NiSi3P4 in I-42m, -1% biaxial strain in the (001) plane; SevenNet-0 (machine-learned potential); cell volume per atom: 17.6 Å³ per atom [lab value: unstrained NiSi3P4 (I-42m): volume = 17.22 Å³/atom (diffraction)]
wurtzite ZnS in P63mc, +2% biaxial strain in the (0001) plane; Stillinger-Weber (force field); cell volume per atom: 20.1 Å³ per atom [lab value: unstrained ZnS (P63mc): volume = 19.81 Å³/atom (diffraction)]